CsNa5H4F2 (Cmmm) / r2SCAN / average high-frequency dielectric constant: 2.602 / directionally averaged long-wavelength refractive index: 1.613
HfVSi2O7 (C2) / LDA / max. atomic spin moment m_s: 2.542 μB
CaBiO3 (R3), at 15 GPa / r2SCAN / theoretical electronic band gap: 2.64 eV
BeCu2Br4 (I-42m) / PBEsol / elastic modulus C13: 26.86 GPa / elastic modulus C33: 45.18 GPa / elastic modulus C44: 20.94 GPa / polycrystalline transverse sound velocity: 1.690 km s⁻¹ / Debye temperature derived from elastic moduli: 198.0 K
PbZn4SSe4 (R3m) / PBEsol / electron band mass: 0.82 m0
SrCa4O5 (C2/m) / r2SCAN / length of lattice vector a: 11.43 Å / cell parameter along the b axis: 3.440 Å / length of lattice vector c: 8.451 Å / theoretical density: 3.765 g/cm³ / mean nearest-neighbour distance: 2.378 Å / lattice parameter β (conventional cell): 119.5 degrees
L21 NbRu2Al, ε = +1.6% along [001], all other strain components zero / HSE06 / lowest q = 0 optical phonon frequency ν_opt (minus sign if imaginary): 200.2 cm⁻¹
Rb2LiGaF6 (Fm-3m) / PBEsol (remark: without LO-TO splitting) / top zone-centre optical mode: 494 cm⁻¹
Rb2MnCl5Br (I4mm) / r2SCAN / max. atomic spin moment m_s: 3.045 μB
SrLa2HfO6 (R3) / BLYP (remark: doubtful: it includes the strain energy of another functional's geometry) / enthalpy of formation: -3.47 eV/atom
Sc2Te3 (C2/c) / r2SCAN / average Te-site bond length (4 nearest neighbors): 2.925 Å
CuIn2PSe2 (I-4m2), at 8 GPa / WC (remark: without LO-TO splitting) / top zone-centre optical mode: 353 cm⁻¹
VRuCoSi3 (R3m), at 3 GPa / LDA / average volume per atom: 13.5 Å^3/atom
MoRh2Pt (Cmmm) / PBEsol / average volume per atom: 14.2 Å^3/atom
YOF (F-43m), in the LaOF lattice / PBEsol (remark: without LO-TO splitting) / top zone-centre optical mode: 314 cm⁻¹
TaTiHf4Si4 (P4/m) / r2SCAN+D3(BJ) / N(E) within ~0.4 eV of E_F: 0.564 states/eV per atom
BeHg7SSe7 (P3m1) / PET-MAD-S 1.6+D3(BJ) (machine-learned potential) / elastic modulus C44: 13.06 GPa / ν_VRH: 0.385 / longitudinal acoustic velocity (polycrystalline average): 2.995 km s⁻¹ / polycrystalline transverse sound velocity: 1.297 km s⁻¹ / Debye temperature derived from elastic moduli: 145.0 K
Hg2Zn3S3Te2 (Cm) / Stillinger-Weber (force field) / G_VRH: 25.37 GPa / E_VRH: 68.65 GPa / highest Γ-point phonon frequency of the simulation cell: 435.5 cm⁻¹ / ν_VRH: 0.353 / longitudinal acoustic velocity (polycrystalline average): 4.206 km s⁻¹ / polycrystalline transverse sound velocity: 2.004 km s⁻¹
ZnGa2SiN4 (I-42m) / r2SCAN-L / average volume per atom: 10.9 Å^3/atom
ZnMoS4 (P2/c) / PBEsol / G_VRH: 14.25 GPa / E_VRH: 35.96 GPa / ν_VRH: 0.261 / longitudinal acoustic velocity (polycrystalline average): 3.320 km s⁻¹ / polycrystalline transverse sound velocity: 1.887 km s⁻¹ / Debye temperature derived from elastic moduli: 230.0 K
Nb4AgPd (Cmmm) / MACE-MPA-0 (machine-learned potential) / average volume per atom: 17.5 Å^3/atom
TiGaB (P-6m2) / optB88-vdW / average volume per atom: 12.3 Å^3/atom
YZn5 (F-43m) / BLYP / average volume per atom: 19.1 Å^3/atom [expt.: YZn5 (P6/mmm): volume = 17.00 Å³/atom (diffraction)]
ZnIn2SnN4 (I-4), in the ZnGa2SnN4 lattice / r2SCAN / lowest q = 0 optical phonon frequency ν_opt (minus sign if imaginary): 107.8 cm⁻¹
beta-GaS / vdW-DF-C09 / average volume per atom: 21.5 Å^3/atom [expt.: volume = 21.57 Å³/atom (diffraction)]
RbBrF2 (P63/mmc) / PBEsol (remark: without LO-TO splitting) / top zone-centre optical mode: 507 cm⁻¹
V2MoIr (P4/mmm) / WC / N(E) within ~0.2 eV of E_F: 1.112 states/eV per atom / avg. Fermi velocity v_F: 3.080 10⁵ m/s
TaNb2Sb3 (Imm2) / optB88-vdW / average volume per atom: 22.0 Å^3/atom
Rh3Pt3Au2Zn4 (I4/mmm), -2.4% axial strain in the [001] direction / PBEsol / theoretical electronic band gap: 0.00 eV
NbPt4 (I4/m) / HSE06 (remark: without LO-TO splitting) / top zone-centre optical mode: 171 cm⁻¹
BaLaCuS4 (I4mm) / PBEsol / lowest q = 0 optical phonon frequency ν_opt (minus sign if imaginary): 69.16 cm⁻¹
ordered YTe0.5Se0.5 (R3m), +0.75% axial strain in the [11-20] direction / LDA / N(E) within ~0.2 eV of E_F: 0.206 states/eV per atom